Compound & Space group & System & Functional & Remark & Result & experimental value \\
\hline
GaY & Cmcm, no. 63 & - & PBEsol & - & volume 23.2 A^3/atom & volume 23.79 Å³/atom (diffraction) \\
zinc-blende BeS & F-43m & - & r²SCAN & - & bulk modulus K 97 GPa & bulk modulus 105 GPa \\
WRu7 & P-6m2 & - & r²SCAN & - & G-modulus 199 GPa; Young's modulus E 498 GPa & - \\
Ag3LaS3 & R-3, no. 148 & - & r²SCAN & - & lowest formation energy of an AB + BA antisite defect pair 1.54 eV & - \\
RuCu3O6 & R-3, no. 148 & - & r²SCAN & - & volume 10.1 A^3/atom & - \\
Cs2SnBi2 & C2/m & - & r²SCAN+rVV10 & - & theoretical density 6.23 g/cm³; cohesive energy Ec 2.42 eV/atom & - \\
ZnNd3O & Cmcm, no. 63 & - & r²SCAN+rVV10 & - & ΔHf -1.37 eV/atom & - \\
LiSi3P3 & Pbam & - & r²SCAN & - & bulk modulus K 27 GPa & - \\
Zr2MoIn & P4/mmm & - & r²SCAN & - & volume 20.4 A^3/atom & - \\
Cd2MgS3 & Cmc21, no. 36 & - & r²SCAN+rVV10, under hydrostatic pressure & - & B (hydrostatic compression) 62 GPa & - \\
AlHf2N MAX phase & P63/mmc, no. 194 & interstitial lithium (Li_i) & r²SCAN & - & E_bind (single Li interstitial) -0.92 eV; insertion voltage V_ins (one Li atom added) -0.92 V; relaxation volume of one Li interstitial 6.8 Å^3; Δμ_tot of the cell upon incorporation of a single Li atom 0.00 Bohr magnetons & - \\
Zn2La4O (001) surface & I4/mmm, no. 139 & - & r²SCAN & on (001), C next to La, H to La and Zn & dissociation barrier of adsorbed CH4 (r2SCAN) 1.16 eV; activation barrier Ea for dissociative adsorption of CH4(g) calculated with the r2SCAN functional 0.996 eV; DFT-r2SCAN energy of side-by-side CH4 dissociation products 0.08 eV; energy of the CH4 dissociation transition state with the r2SCAN functional 1.00 eV & - \\